Al1 Ga2 O6 Sc1 (C2/c, monoclinic); r2SCAN meta-GGA; polaron-renormalized hole effective mass 8.5 m_e
O6 Se2 Ti1 (P21/c, monoclinic), Nb_Ti defect; r2SCAN with HSE06 band edges (remark: further charges may be stable); ΔEb (classical, nonradiative hole capture, q = 0) 2.43 eV
SrHBr (001)/cubic C (111); r2SCAN+rVV10; ideal work of separation 0.36 J/m2; shortest interfacial contact distance 3.34 angstrom
Ag6Au2Ga (C2/m); r2SCAN meta-GGA; principal component of the electric field gradient at the gold site -2.82 ×10²¹ V/m²; electric field gradient asymmetry η at the gold nucleus 0.12; abs(CQ) for Au 37.2 MHz; max. NQR freq. (Au) 18.7 MHz; principal component of the electric field gradient at the gallium site 3.98 ×10²¹ V/m²
Hf2 O5 Se2 Y2 (I4/mmm, tetragonal), N_O defect, site 8g at 0 0.5 0.1, in the growth that favours it most; r2SCAN with HSE06 band edges (remark: further charges may be stable); formation energy with the Fermi level at midgap 0.23 eV
Bi6 Ge1 Se10 (R-3m, rhombohedral), conduction electrons; HSE06 + spin-orbit coupling; peak thermoelectric power factor per relaxation time at 300 K 1.5 ×10¹⁰ W/(m K² s); peak thermoelectric power factor per relaxation time at 600 K 5.0 ×10¹⁰ W/(m K² s)
V2Ni3Si (P63/mmc); r2SCAN + spin-orbit coupling; V orbital moment for magnetization along the c axis -0.001 μ_B; Ni orbital moment for magnetization along the c axis 0.020 μ_B
Mo2 S2 Se4 Ti1 (P3m1, trigonal); r2SCAN + spin-orbit coupling (remark: The undoped crystal's own electrons and holes change the coefficient by 10 μV/K or more up to 10²⁰ per cm³ at 300 K, up to 10²⁰ at 600 K and up to 10²¹ at 900 K, and the second set's often at heavier doping and lower temperature too. Those values, of which some even have their sign reversed, hang on the overlap, and on giving electrons and holes the same relaxation time. r2SCAN can close a real gap. HSE06 gives these bands a gap of 0.05 eV); undoped electrical conductivity over relaxation time along the c axis at 300 K 0.99 ×10¹⁸ per Ω m s; undoped electrical conductivity over relaxation time along the c axis at 600 K 1.6 ×10¹⁸ per Ω m s; undoped electrical conductivity over relaxation time along the c axis at 900 K 3.9 ×10¹⁸ per Ω m s
Al4 Fe5 Si1 (P4/mmm, tetragonal); r2SCAN meta-GGA; barycentre of the filled part of the Fe 3d band referenced to the Fermi energy -2.37 eV; barycentre of the filled part of the Al 3p band referenced to the Fermi energy -4.23 eV; barycentre of the filled part of the Si 3p band referenced to the Fermi energy -5.13 eV
C19H14Cl2O2 (P-1); r2SCAN+rVV10; average Bader charge of C 0.10 e; average Bader charge of H 0.07 e
Au1 Cl8 Cs1 Hg2 (P-1, triclinic); r2SCAN+rVV10; abs(CQ) for Hg 490 MHz; max. NQR freq. (Hg) 246 MHz; principal component of the electric field gradient at the gold site -7.56 ×10²¹ V/m²; electric field gradient asymmetry η at the gold nucleus 0.15; abs(CQ) for Au 100 MHz; max. NQR freq. (Au) 50.2 MHz
Ac1 F8 Hg1 Rb2 (P-1, triclinic); r2SCAN meta-GGA; abs(CQ) for Hg 137 MHz; max. NQR freq. (Hg) 79.1 MHz
Cl9 Cr1 Cu2 K3 (P-3m1, trigonal); HSE06 hybrid DFT; max abs(m) in Cr atomic spheres 2.92 μ_B; max abs(m) in Cu atomic spheres 0.34 μ_B; max abs(m) in Cl atomic spheres 0.13 μ_B
Al1 Ga2 N3 (Imm2, orthorhombic); r2SCAN meta-GGA (remark: signs depend on the cell's orientation); electronic contribution to the electro-optic coefficient r23 0.52 pm/V; electronic contribution to the electro-optic coefficient r51 -0.51 pm/V; electronic contribution to the electro-optic coefficient r42 0.53 pm/V; electronic contribution to the electro-optic coefficient r13 -0.51 pm/V; electronic contribution to the electro-optic coefficient r33 0.01 pm/V
C15 MgCu2; revTPSS; elastic stiffness c33 153 GPa; elastic stiffness c44 53.4 GPa; elastic stiffness c66 53.4 GPa [measured: C44 = 42.3 GPa]
Ga1 La1 Sr1 (Cmcm, orthorhombic); r2SCAN meta-GGA; net spin moment 0.0 μB/atom
copper(I) dicyanamide (Cmcm, orthorhombic); r2SCAN+rVV10 and r2SCAN; Fröhlich polaron coupling constant for holes 2.26; hole polaron stabilization energy 66 meV; polaron-renormalized hole effective mass 2.0 m_e
BaP4Te2 (Pnma); r2SCAN + spin-orbit coupling (remark: The undoped crystal's own electrons and holes change the coefficient by 10 μV/K or more up to 10¹⁸ per cm³ at 900 K, and the second set's often at heavier doping and lower temperature too. Those values hang on the gap, and on giving electrons and holes the same relaxation time. r2SCAN usually makes a gap too narrow. HSE06 gives these bands a gap of 1.64 eV); Seebeck coefficient at zero doping and 600 K with 1/τ(E) ∝ DOS(E) -882 uV/K
Ni2 Pt3 Sr1 (P6/mmm, hexagonal); r2SCAN meta-GGA; mean-field transition temperature TMF 126 K; Weiss temperature θW -82 K; maximum magnon velocity 49 km/s
O12 W1 Y6 (R-3, rhombohedral), Nb_W defect, in the growth that favours it most; r2SCAN with HSE06 band edges; formation energy with the Fermi level at midgap -0.26 eV
P21/m HfS3(001) on C2/c BiVO4(010); r2SCAN+rVV10 with HSE06 band edges (remark: this method missed its lab check); Ec(HfS3) - Ec(BiVO4) 0.21 eV
O5 Si1 Sr1 Ti1 (C2/c, monoclinic), Al_Ti defect, in the growth that favours it most; r2SCAN with HSE06 band edges; formation energy with the Fermi level at midgap 0.65 eV
Al0.9Ti0.1O0.94N0.4/GaSb insulator-semiconductor interface; r2SCAN meta-GGA (remark: a learned potential made the glass; this method failed its lab check); dielectric layer mass density 3.165 g/cm3; optical permittivity of the dielectric 3.549
In1 Ir2 Ta1 (P4/mmm, tetragonal); r2SCAN meta-GGA; principal component of the electric field gradient at the iridium site 9.91 ×10²¹ V/m²; electric field gradient asymmetry η at the iridium nucleus 0.00; abs(CQ) for Ir 196 MHz; max. NQR freq. (Ir) 97.8 MHz; principal component of the electric field gradient at the tantalum site 2.42 ×10²¹ V/m²
6H-strontium manganese trioxide; r2SCAN meta-GGA; TN 171 K; mean-field transition temperature TMF 290 K; spin-wave bandwidth 70 meV; maximum magnon velocity 12 km/s [measured: Néel temperature = 235 K (by magnetic susceptibility)]
amorphous Te-Sb-Se (10 at.% Sb and 7 at.% Se, balance Te); r2SCAN with HSE06's shift; calculated E_Tauc 0.623 eV
Au2 Mg4 Ni1 (R-3m, rhombohedral); r2SCAN meta-GGA; abs(CQ) for Au 35.5 MHz; max. NQR freq. (Au) 17.8 MHz
Hg2 O7 Ta2 (Fd-3m, cubic); r2SCAN meta-GGA; principal component of the electric field gradient at the mercury site -24.9 ×10²¹ V/m²; electric field gradient asymmetry η at the mercury nucleus 0.00; abs(CQ) for Hg 233 MHz; max. NQR freq. (Hg) 116 MHz; principal component of the electric field gradient at the tantalum site 1.76 ×10²¹ V/m²
Ge/Si0.4375Ge0.46875Sn0.09375 heterojunction on Ge(001); HSE06 + spin-orbit coupling (remark: the electron barrier from the first layer into the second missed its lab check); Ec(Si0.4375Ge0.46875Sn0.09375) - Ec(Ge) -0.084 eV
Ta2WAu (Cmmm); r2SCAN meta-GGA; electric field gradient asymmetry η at the tantalum nucleus 0.24; electric field gradient asymmetry η at the tungsten nucleus 0.52
Bi1 Eu1 O6 Ra2 (R-3, rhombohedral); HSE06 hybrid DFT; calculated energy band gap 3.2 eV
Al2 Ir1 Pd2 (Cmmm, orthorhombic); r2SCAN meta-GGA; electric field gradient asymmetry η at the aluminum nucleus 0.43